First-principles data

Crystal; Space group; Case; Method; Remark; Result; observed
Mo3BaTe3; #176; (0001) slab, d_slab = 4.6 Å; HSE06; -; IP 5.02 eV; -
LaAs2; #14; (010) slab, d_slab = 6.8 Å; PBEsol; -; surface energy γ 0.72 J m-2; -
GaZn7Ag4Mg4; #71; middle dopant–dopant configuration; PBEsol; -; DOS near E_F (about ±0.4 eV) 0.287 states/eV per atom; -
PbCd5Sn4Se2Te8; #38; -; PET-OMAD-S (machine-learned potential); -; highest Γ-point phonon frequency of the simulation cell 146.9 cm⁻¹; -
YUO4; I41/amd; Pa substituting for U, 1 in 4; HSE06; -; "cell spin magnetic moment 3 μ_B; largest local magnetic moment (spin contribution) 0.876 μ_B"; -
PtCo6Ir; #187; neutral Pt_Co center (site 1 of 2), 24-atom simulation cell; r2SCAN; -; "average outward movement of the atoms coordinating the defect site 0.040 angstrom; largest displacement of a host atom 0.078 angstrom"; -
GaNaCs2F6; #166; Sr_Cs center (19-fold site), on 1 of 8 sublattice sites; PBEsol; doubtful: two programs disagree under PBEsol; largest local magnetic moment (spin contribution) 0.228 μ_B; -
CuRh5; #12; (110) slab, d_slab = 13.6 Å; PBEsol; -; vacuum work function 4.77 eV; -
Pt3Cu2; P-3m1; Li substituting for Cu, 1 in 14; HSE06; -; DOS near E_F (about ±0.4 eV) 0.470 states/eV per atom; -
BNbO4; #216; (110) slab, d_slab = 5.4 Å; HSE06; -; calculated smallest direct gap 1.516 eV; -
Zn6SSe2Te3; #8; neutral Zn_i center, 24-atom host supercell, chemical potentials taken from the elemental phases; rMS-RPBEl; doubtful: it includes the strain energy of another functional's geometry; defect formation enthalpy ΔH_f 2.12 eV; -
Pb2K2Ge2O7; #147; (10-10) slab, d_slab = 15.0 Å; HISS; -; calculated band-gap energy 4.25 eV; -
ZrMoSi; Pnma; (010) surface, 3.5 Å film; r2SCAN; -; "average nearest-neighbor distance 2.466 angstrom; vertical distance between the film's topmost and bottommost nuclei 1.925 angstrom; minimum nearest-neighbour distance 2.235 angstrom"; -
Mo3S3Se2Te; P3m1; neutral Mo vacancy (next to 6 S), 36-atom cell; HSE06+D3(BJ); -; "calculated E_gap (HOMO-LUMO) 0.092 eV; cell spin magnetic moment 2 μ_B; largest local magnetic moment (spin contribution) 0.220 μ_B"; -
ZrSHCl; R3m; neutral Cl vacancy, 28-atom cell; DD-RSH-CAM; doubtful; calculated largest eigenvalue gap in the neighborhood of the Fermi level 1.131 eV; -
InGeTe; #166; Al_In center, on 1 of 8 sublattice sites; PBEsol+D3(BJ); doubtful: it includes the strain energy of another functional's geometry; substitutional energy -0.22 eV; -
Rh2Ta; #12; -; r2SCAN; -; calculated band-gap energy 0.00 eV; -
BaSe3; #63; (001) slab, d_slab = 14.6 Å; HSE06; -; calculated smallest direct gap 1.380 eV; bulk BaSe3 (P-421m): smallest direct gap 1.7 eV (powder, optical absorption edge)
AlMn; #141; (101) slab, d_slab = 13.2 Å; r2SCAN; -; net magnetic moment μ 1.55 μ_B/atom; -
Heusler GaNi2Nb; -; Hf_Nb center, on 1 of 8 sublattice sites; r2SCAN; -; DOS near E_F (about ±0.4 eV) 0.626 states/eV per atom; -
ordered MoSe0.5Te1.5; #6; two-dimensional structure, layer count 2; rVV10; -; DOS near E_F (about ±0.2 eV) 0.296 states/eV per atom; -
SnGaAg2Ba; #129; -; PBEsol; -; enthalpy of formation -0.37 eV/atom; -
NbVB2; Pm; -; r2SCAN; -; "theoretical density 6.689 g/cm^3; average nearest-neighbor distance 2.072 angstrom; mean nearest-neighbour (NN) distance of niobium for a coordination number of 7 2.374 angstrom; mean nearest-neighbour (NN) distance of vanadium for a coordination number of 7 2.339 angstrom"; -
Zn2AgAu2Sr; #164; -; PBEsol; -; lowest ω_opt(Γ) (< 0 if imaginary) 55.81 cm⁻¹; -